DFT results

Formula & Space group & Method & Result & experiment \\
\hline
GaSrNaO$_3$ & Cc & HSE06 & computed band gap 4.49 eV & - \\
SrKSiTe$_3$ & C2/m & HSE06 & computed minimum direct band gap 2.81 eV; computed E$_g$^SOC 2.65 eV & - \\
MgCu2-type Zn$_2$Zr & - & r²SCAN & largest local moment 0.70 Bohr magnetons; μ$_{0M}$ 0.26 T; absolute spin polarisation at the Fermi level 12 %; min(E$_{non}$-FM) − E$_{FM}$ 51 meV per magnetic atom & saturation magnetisation 0.04 T \\
AgCO$_2$ & P2$_1$/c & r2SCAN+rVV10 & volume per atom 11.6 Å³ per atom & volume 12.44 Å³/atom (300 K, diffraction) \\